Simulation summary

rhombohedral Zr4Ti2NbN7 (space group R-3m) | MACE-MPA-0 (machine-learned potential) | volume 11.3 Å³ per atom
rock-salt SnSe (space group Fm-3m), -1.5% uniaxial strain along [001] | PET-OMat-S (machine-learned potential) | volume 27.4 Å³ per atom; vs expt.: unstrained SnSe (Fm-3m): volume 27.27 Å³/atom (diffraction)
B2 NiTi (space group Pm-3m) | DFT-PBEsol | volume 13.1 Å³ per atom; vs expt.: NiTi (P21/m): volume 13.64 Å³/atom (diffraction)
TaRuO4 (space group P21/c) | MACE-MPA-0 (machine-learned potential) | volume 10.6 Å³ per atom